Q: What does PBEsol give for orthorhombic SnGe2N4 [Imma, orthorhombic] (-2% biaxial strain in the (001) plane)?
A: The longest distance from N to its first shell of neighbours is 2.156 Å and the strain normal to the (001) plane is 1.692 %.

Q: What does r2SCAN give for trigonal WZrSe2Te2 [P3m1, trigonal] (remark: doubtful: it includes the strain energy of another functional's geometry)?
A: The formation energy is -0.7 eV/atom.

Task: estimate the PBE result for MgZnO2 [Pmn21].
Answer: theoretical band gap 1.8 eV
In experiments on Mg0.5Zn0.5O (alloy), the band gap is 4.5 eV (film, metastable solid solution).

Q: What does PET-OMat-S (machine-learned potential) give for trigonal Mg4TiSiO8 [P3m1, trigonal]?
A: The lowest optical phonon at the zone centre (negative if imaginary) is 124.4 cm⁻¹.

Q: What does HSE06@PBE give for InGaSe2 [P-3m1]?
A: The theoretical smallest direct gap is 1.072 eV.

Q: What does PBEsol give for hexagonal ordered Ge0.75Si0.25 [P-6m2, hexagonal] (-2% uniaxial strain along [0001])?
A: The lattice constant a is 3.980 Å, the lattice constant c is 12.75 Å, the density is 4.670 g/cm³, the mean distance to the nearest neighbour is 2.407 Å, the shortest distance from Si to its first shell of neighbours is 2.349 Å and the longest distance from Si to its first shell of neighbours is 2.418 Å.

Task: estimate the PBE result for YLuO3 [Pm-3m].
Answer: formation energy -2.9 eV/atom

Task: estimate the LAK result for Heusler LiAg2Sn.
Answer: density of states within about 0.2 eV of the Fermi level 0.248 states/eV per atom and mean Fermi velocity 11.46 10⁵ m/s

Task: estimate the SCAN result for CoPd2Si6 [Immm].
Answer: theoretical band gap 0.0 eV

Q: What does MACE-MPA-0 (machine-learned potential) give for 4H-SiC [P6_3mc, hexagonal] (started as P63mc (form 2))?
A: The volume is 11 Å³/atom.
Experimentally, SiC (R3m) has a volume of 10.33 Å³/atom (diffraction).

Task: estimate the rev-vdW-DF2 result for hexagonal ZrN [P6_3/mmc, hexagonal] (+0.5% uniaxial strain along [0001]).
Answer: lowest optical phonon at the zone centre (negative if imaginary) 174.3 cm⁻¹

Q: What does HSE06@PBE give for 10H-ZnS [P6_3mc, hexagonal] (-1.6% biaxial strain in the (0001) plane)?
A: The theoretical smallest direct gap is 3.375 eV.
Experimentally, unstrained ZnS (sphalerite, F-43m) has a band gap of 3.7 eV (0 K).